TlSbP2S6 (P21): calculated and measured properties

Band gap: expt.: 2.34 eV (powder, diffuse reflectance) | calculated: M05 3.76 eV; HSE 2.63 eV; HSEsol 2.65 eV; LDA 2.12 eV; GGA-PBEsol 1.73 eV; LMBJ 2.77 eV; r²SCAN 2.35 eV; G0W0 with spin-orbit coupling 2.96 eV; r2SCAN+rVV10 2.14 eV; GLLB-SC 3.74 eV